Computed values

[DFT-PBE] AlScY2N4 in R3m, (11-20) surface, 6.6 Å film: CBM depth below vacuum = 2.00 eV
[r2SCANh] BiBaO2Cl in Cmcm, (100) surface, 11.6 Å film: ionisation energy = 6.70 eV
[PBEsol+D3] GaIn3P4 in P-43m: polycrystalline shear wave velocity = 2.726 km/s, θ_D from the mean sound velocity = 315.8 K
[MACE-MPA-0 (machine-learned potential)] AlScIn2O6 in Cm: maximum zone-centre phonon frequency ω_max of the modelled cell = 672.5 cm-1
[DFT-PBEsol] MnWO4 in P2/c, (001) surface, 7.5 Å film: surface energy = 1.21 J m-2
[DFT-r2SCAN] Ge2CSi7 in P1: a = 3.710 Å, cell length b = 5.246 Å, cell parameter along the c axis = 9.893 Å
[DFT-r2SCAN] InGaO3 in R3c, (11-20) surface, 10.5 Å film: surface energy = 1.42 J m-2
[PET-MAD-S 1.6 (machine-learned potential)] AlGa3As3Sb in Pm, Ge_Al defect, 1 in 4: energy of substitution = 1.23 eV
[DFT-PBEsol] SnSi4C3Ge2 in P3m1: DOS within ~0.2 eV of E_F = 0.149 states/eV per atom
[rev-vdW-DF2] HfSnS2Te2 in P3m1, Ga substituting for Sn, under -0.5% of biaxial strain in the (0001) plane, 1 in 4: energy of substitution = -0.67 eV
[DFT-r2SCAN] Ni2CaP2 in I4/mmm, (100) surface, 3.9 Å film: calculated energy band gap = 0.00 eV
[HSE06@PBE] tetragonal InAgS2, (110) surface, 8.4 Å film: ionisation energy = 6.64 eV
[rev-vdW-DF2] MoPt2-type Pt2V in Immm, (001) surface, 16.8 Å film: calculated energy band gap = 0.00 eV
[DFT-PBE] α-quartz SiO2 in P3221, (0001) surface, 7.3 Å film: calculated lowest direct band-gap energy E_dir = 3.518 eV; vs observed: bulk SiO2 (P42/mnm): optical gap = 8.75 eV (single crystal, 290 K, optical absorption threshold)
[r2SCAN+SOC] TiZrSi2 in Pmn2_1, (100) surface, 7.4 Å film: calculated energy band gap = 0.00 eV
[DFT (LDA)] Mo in Im-3m, (110) surface, 13.2 Å film: ⟨d_NN⟩ = 2.645 Å, slab thickness d between the centres of the outermost atoms = 10.85 Å, minimum distance between any two atoms = 2.618 Å
[DFT-PBE] cubic NiO (remark: not the ground state; doubtful): net spin moment = 0.74 μ_B/atom
[PW91] HgMgS2 in R3m: calculated energy band gap = 0.77 eV
[DFT-PBEsol] TaNbO5 in P-1: mean bond length at the Ta site for 6-fold coordination = 1.999 Å
[DFT-PBEsol] AgSe in F-43m: average volume per atom = 24.9 Å3/atom
[DFT-PBE] Ni3LiNa2O6 in P-1, (001) surface, 12.4 Å film: net spin moment = 0.25 μ_B/atom
[DFT-PBE] PdAg2P2O7 in C2/c, F_O defect (site 2 of 4), 1 in 14: a = 16.75 Å, cell length b = 5.744 Å, cell parameter along the c axis = 8.854 Å, ⟨d⟩ from the doped site to its 2 NNs = 1.850 Å, ΔV_atom/V_atom = 3.838 %
[EAM (force field)] W3Ag5 in Im-3m: bulk modulus B_0 = 217 GPa
[DFT-PBE] rock-salt PbSe in Fm-3m: formation energy = -0.57 eV/atom; vs observed: formation enthalpy = -99.997 kJ/mol
[SevenNet-0+D3(BJ) (machine-learned potential)] HfSSe in P3m1, neutral Se interstitial, under +1.5% of biaxial strain in the (0001) plane, 27-atom cell, from the pure elements: ΔE_f = 1.90 eV
[vdW-DF-cx] antimonselite (Sb2Se3): calculated maximum bandgap in the neighbourhood of the Fermi energy = 0.918 eV, calculated energy of the lowest unoccupied state relative to the highest occupied state = 0.918 eV; vs observed: band gap = 1.2 eV (orthorhombic)
[DFT-PBEsol] W3Mo2 in Fmmm, (010) surface, 4.5 Å film: work function Φ = 4.64 eV
[DFT-PBEsol] NiCoB in Fmmm: DOS within ~0.2 eV of E_F = 0.824 states/eV per atom, DOS spin polarization near E_F = -17.20 %, maximum site-projected spin moment = 0.577 μ_B
[WC] B2 ZnAu in Pm-3m, (110) surface, 11.2 Å film (remark: doubtful: it includes the strain energy of another functional's geometry): surface energy = 1.19 J m-2
[HSE06@PBE] CaCl2, (001) film, about 10 Å thick, with Ba for the outermost Ca: CBM depth below vacuum = 0.99 eV
[PBE0@PBE] ZnMg2O3 in I4/mmm, (001) surface, 12.7 Å film: ionisation energy = 6.41 eV
[MACE-MPA-0 (machine-learned potential)] Na3Cl2Br in P-6m2 (remark: without LO-TO splitting): highest-frequency Γ mode without LO–TO splitting = 252 cm-1